## SiBi4Se7 (P-3m1, #164), (0001)-plane biaxial strain: -4.5%
DFT-HSE06 results
calculated minimum direct band gap: 0.896 eV

## rock-salt CdS, (111)-plane biaxial strain: +3.6%
DFT-HSE06 results
calculated minimum direct band gap: 2.079 eV
E(ε) − E(0): 20.24 meV atom⁻¹
avg. in-plane stress (+ = tension): 4.460 GPa
expt.: unstrained CdS (P63mc): band gap = 2.4 eV (295 K)

## Ba2TlNbO6 (I4/m, #87)
DD-r2SCANH results
calculated minimum direct band gap: 4.316 eV

## C10H4Br4N2 (Cc, #9), external pressure of 6 GPa
DFT (LDA) results
calculated minimum direct band gap: 2.795 eV

## Mg2HgSe2Te (Cmc21)
LAK results
calculated minimum direct band gap: 2.041 eV

## C2N2Te3 (Pnma, #62)
DD-RSH-CAM results
calculated minimum direct band gap: 2.957 eV

## K2PdHg2Cl8 (C2/m)
DD-r2SCANH results
calculated minimum direct band gap: 4.572 eV

## Ca2AgBiS4 (P2/m, #10), fixed Ca2AgBiSe4 cell
optPBE-vdW results
calculated minimum direct band gap: 1.083 eV

## C20H16Br2 (P-1), -1.5% biaxial strain in the (001) plane
HSE06+D3 results
calculated minimum direct band gap: 4.348 eV
E(ε) − E(0): 0.466 meV atom⁻¹
avg. in-plane stress (+ = tension): -0.281 GPa

## C6H6S6 (P21/c), at 4.5 GPa
HSE06+D3 results
calculated minimum direct band gap: 3.311 eV

## C4H10F4GeS2 (P2_1/c, #14), external pressure of 6 GPa
rVV10 results
calculated minimum direct band gap: 4.213 eV

## NaAg3HfTe4 (P-43m), +0.8% uniaxial strain along [001]
DFT-r2SCAN results
calculated minimum direct band gap: 2.450 eV

## C6H10O6 (C2, #5), external pressure of 2 GPa
GW (G0W0 from HSE06) results
calculated minimum direct band gap: 8.324 eV

## KTaO3 (Pm-3m), +1% biaxial strain in the (110) plane, other dimensions held
DFT-PBEsol results
calculated minimum direct band gap: 2.633 eV
expt.: unstrained KTaO3 (Pm-3m): smallest direct gap = 4.35 eV (single crystal, spectroscopic ellipsometry)

## ZnAs2Te (R3m, #160)
LC-ωPBE results
calculated minimum direct band gap: 4.752 eV

## Na4UO5 (I4/m, #87), uniaxial [001] strain of +2.25%
DFT-HSE06 results
calculated minimum direct band gap: 4.171 eV

## Ba2SrI6 (P-62m)
DD-RSH-CAM results
calculated minimum direct band gap: 4.462 eV

## Ca2Al2O5 (Ima2), at 2 GPa
PBEsol0 results
calculated minimum direct band gap: 5.999 eV

## CdO (P6_3mc, #186)
DFT-HSE06 results
calculated minimum direct band gap: 1.039 eV
expt.: CdO (Fm-3m): smallest direct gap = 2.28 eV (100 K, thermoreflectance)

## Ag2AsPO6 (C2/m, #12)
DFT-PBEsol results
calculated minimum direct band gap: 1.106 eV

## CuAgP2O4 (P1, #1)
evGW0@PBEsol results
calculated minimum direct band gap: 4.753 eV

## BaSn2Te3 (P-3m1, #164), uniaxial [0001] strain of +1.2%
PBE0 results
calculated minimum direct band gap: 1.377 eV

## Kr (Fm-3m, #225)
DFT (LDA) results
calculated minimum direct band gap: 6.846 eV
expt.: Kr (solid, Fm-3m): band gap = 11.7 eV

## ordered In0.25Al0.75As0.75Sb0.25 (Amm2, #38)
DFT-r2SCAN results
calculated minimum direct band gap: 0.949 eV

## GeFBr (C2/m)
DFT-HSE06 results
calculated minimum direct band gap: 3.745 eV

## Mg2Cd3S3Se2 (Imm2), +0.5% uniaxial strain along [001]
DFT-HSE06 results
calculated minimum direct band gap: 2.352 eV
E(ε) − E(0): 0.039 meV atom⁻¹
tension-positive uniaxial stress: 0.139 GPa

## MgGeO3 (P4mm, #99)
GW (G0W0 from PBE) results
calculated minimum direct band gap: 4.781 eV
expt.: MgGeO3 (Pbca): optical gap = 5.68 eV (polycrystal, 295 K, diffuse reflectance)

## LiICl2 (P6_3/mmc, #194), external pressure of 1 GPa
DFT-PBEsol results
calculated minimum direct band gap: 0.487 eV

## As2SO2 (C2), +1.5% biaxial strain in the (001) plane
LMBJ results
calculated minimum direct band gap: 3.975 eV

## Zr6N6TeS2 (P-31m, #162)
DFT-r2SCAN results
calculated minimum direct band gap: 0.643 eV

## Cs2TlCl5 (I4mm, #107), uniaxial [110] strain of -1.5%
HLE16 results
calculated minimum direct band gap: 2.864 eV

## TlAlF6 (R-3)
RS-DDH results
calculated minimum direct band gap: 7.649 eV